Crystal	Space group	Case	Method	Result	observed
Ba3SrAu3	P21/m	-	r2SCAN	plasma energy ħω_p 2.17 eV; root mean square (RMS) electron velocity on the Fermi surface 3.37 ×10⁵ m/s; ρλ 37.3 ×10⁻¹⁶ Ω m²; minimum plasma energy ħω_p 1.67 eV; maximum plasma energy ħω_p 2.45 eV; resistivity × MFP along the best axis 31.0 ×10⁻¹⁶ Ω m²	-
Sr2AgGe	Fm-3m	-	r2SCAN	bare Drude plasma energy 3.70 eV; lowest volume plasmon energy E_p 7.85 eV; α_s (opaque sample) 50 %; light transmittance τ_v of a 10 nm layer 29 %; absorptive part ε_2 of the interband dielectric function averaged from 800 to 2500 nm 14	-
rhombohedral RhCuF6	R-3	-	r2SCAN	magnetization 0.25 T	-
tetragonal Zn2Ni2Y	I4/mmm	-	r2SCAN	resistivity × MFP, worst axis 31.9 ×10⁻¹⁶ Ω m²	-
tetragonal AuSr4N	I41/a	-	r2SCAN	R(450 nm) 32 %; R(550 nm) 33 %; R(633 nm) 42 %; R(650 nm) 43 %	-
MgHfZr2N	P4/mmm	-	r2SCAN	DOS at the Fermi level 0.54 per eV per atom	-
C6H11NO4	C2	-	r²SCAN+rVV10	bulk modulus divided by modulus of rigidity 1.67; longitudinal speed of sound 4.57 km/s; transverse speed of sound 2.64 km/s; Debye sound velocity v_D 2.93 km/s; Debye temp. 434 K; κ_min 1.4 W/mK	-
monoclinic MnCO3	P2/c	-	r²SCAN+U	bulk modulus divided by modulus of rigidity 3.11; longitudinal speed of sound 6.59 km/s; transverse speed of sound 3.13 km/s; Debye sound velocity v_D 3.52 km/s; Debye temp. 475 K; κ_min 1.5 W/mK	-
HfAgGa	P-6m2	-	r2SCAN	mean Bader atomic volume of hafnium 15.6 Å3; mean Bader atomic volume of silver 19.9 Å3; mean Bader atomic volume of gallium 17.9 Å3	-
hexagonal Ca2Pb3As3O12Cl	P63/m	-	r2SCAN	V_zz at the Ca nucleus -2.24 ×10²¹ V/m²; Ca-site field-gradient asymmetry parameter 0.00; magnitude of C_Q(Ca) 2.21 MHz; highest-frequency Ca NQR line 0.474 MHz; V_zz at the Pb nucleus 14.8 ×10²¹ V/m²; Pb-site field-gradient asymmetry parameter 0.93	-
triclinic Ca3Cr3P4O16	P-1	-	r²SCAN+U	V/N 12.8 Å3/atom	volume = 12.71 Å³/atom (diffraction)
orthorhombic AuEuGe	Imm2	-	r2SCAN	V_zz at the Ge nucleus 7.16 ×10²¹ V/m²; Ge-site field-gradient asymmetry parameter 0.00; magnitude of C_Q(Ge) 33.9 MHz; highest-frequency Ge NQR line 5.65 MHz	-
rhombohedral Bi6O8F	R-3	-	r2SCAN	ΔH_f -1.27 eV per atom	-
Ba2Pd4InSn	P-3m1	-	r2SCAN	barium 5d density of states at the Fermi energy per eV per barium atom 0.38; palladium 4d density of states at the Fermi energy per eV per palladium atom 0.23; indium 5s density of states at the Fermi energy per eV per indium atom 0.055; indium 5p density of states at the Fermi energy per eV per indium atom 0.55; tin 5s density of states at the Fermi energy per eV per tin atom 0.033; tin 5p density of states at the Fermi energy per eV per tin atom 0.77	-
orthorhombic ZrGe2	Cmcm	-	r2SCAN	mean Bader atomic volume of zirconium 14.5 Å3; mean Bader atomic volume of germanium 20.1 Å3	-
monoclinic Sc6Ge2As3Te	C2/m	-	r2SCAN	per-atom electron population of the occupied Sc(3d) states 1.8; DOS-weighted average of E − E_F over occupied Sc 3d states -2.09 eV; per-atom electron population of the occupied Ge(4s) states 1.5; DOS-weighted average of E − E_F over occupied Ge 4s states -7.89 eV; per-atom electron population of the occupied Ge(4p) states 3.3; DOS-weighted average of E − E_F over occupied Ge 4p states -1.43 eV	-
C13H14N2O5S	P-1	-	r²SCAN+rVV10	mean atoms-in-molecules (AIM) charge on C 0.43 e; mean atoms-in-molecules (AIM) charge on H 0.23 e; mean atoms-in-molecules (AIM) charge on O -1.23 e; mean atoms-in-molecules (AIM) charge on N -1.29 e; mean atoms-in-molecules (AIM) charge on S -0.01 e	-
Sr2Cu6As3	P-62m	-	r2SCAN	resistivity × MFP, worst axis 212 ×10⁻¹⁶ Ω m²	-
MnNiRh2	P4/mmm	-	r2SCAN	plasma energy ħω_p 4.60 eV; root mean square (RMS) electron velocity on the Fermi surface 3.42 ×10⁵ m/s; ρλ 8.80 ×10⁻¹⁶ Ω m²; minimum plasma energy ħω_p 4.57 eV; maximum plasma energy ħω_p 4.61 eV; resistivity × MFP along the best axis 8.61 ×10⁻¹⁶ Ω m²	-
SrPt	Pnma	-	r2SCAN	strontium 4d density of states at the Fermi energy per eV per strontium atom 0.041; platinum 5d density of states at the Fermi energy per eV per platinum atom 0.066	-
tetragonal SnTa5B2	I4/mcm	-	r2SCAN	mean atoms-in-molecules (AIM) charge on Ta 0.84 e; mean atoms-in-molecules (AIM) charge on Sn -1.30 e; mean atoms-in-molecules (AIM) charge on B -1.45 e	-
tetragonal Zn2AgBO4	I-42m	-	r2SCAN	per-atom electron population of the occupied Ag(4d) states 9.9; silver 4d band centre (filled states only, valence band top at zero) -2.47 eV; per-atom electron population of the occupied Zn(3d) states 9.9; zinc 3d band centre (filled states only, valence band top at zero) -5.60 eV; per-atom electron population of the occupied B(2p) states 1.0; boron 2p band centre (filled states only, valence band top at zero) -6.37 eV	-
rhombohedral Al2Ga2Ni3	R-3m	-	r2SCAN	R(450 nm) 40 %; R(550 nm) 43 %; R(633 nm) 53 %; R(650 nm) 57 %	-
hexagonal Fe	P63/mmc	-	r2SCAN	resistivity × MFP, worst axis 9.77 ×10⁻¹⁶ Ω m²; transport spin polarization 71 %	-
cubic SnPtIrSc	F-43m	-	r2SCAN	plasma energy ħω_p 5.32 eV; root mean square (RMS) electron velocity on the Fermi surface 5.70 ×10⁵ m/s; ρλ 10.4 ×10⁻¹⁶ Ω m²	-
ZrRuSb	F-43m	121Sb Mössbauer spectrum	r2SCAN	isomer shift (IS) at the Sb site relative to InSb 2.37 mm/s; nuclear quadrupole coupling constant of antimony 0.00 mm/s	-
monoclinic Ni4La5	C2/m	-	r2SCAN	computed band gap 0.00 eV	-
monoclinic BiYTe3	P21/m	-	r²SCAN+rVV10	bulk modulus divided by modulus of rigidity 1.83; longitudinal speed of sound 2.77 km/s; transverse speed of sound 1.56 km/s; Debye sound velocity v_D 1.74 km/s; Debye temp. 157 K; κ_min 0.30 W/mK	-
monoclinic ZrInF5	P21/c	-	r2SCAN	per-atom electron population of the occupied F(2p) states 5.5; fluorine 2p band centre (filled states only, valence band top at zero) -4.36 eV	-
Ti5Ta5Ge6	Amm2	-	r2SCAN	plasma energy ħω_p 2.49 eV; root mean square (RMS) electron velocity on the Fermi surface 2.40 ×10⁵ m/s; ρλ 20.7 ×10⁻¹⁶ Ω m²; minimum plasma energy ħω_p 1.54 eV; maximum plasma energy ħω_p 3.64 eV; resistivity × MFP along the best axis 10.7 ×10⁻¹⁶ Ω m²	-
orthorhombic Zn5Ni5La2	Pmmm	-	r2SCAN	nearest-neighbour Ni–Ni distance 2.47 Å; closest Ni–Zn contact distance 2.51 Å; closest La–Ni contact distance 2.97 Å	-
hexagonal Pt3Mn	P63/mmc	-	r2SCAN	abs(m_spin) on Mn (SOC) 4.03 μB; net spin magnetisation including spin-orbit coupling 4.37 μB per formula unit	-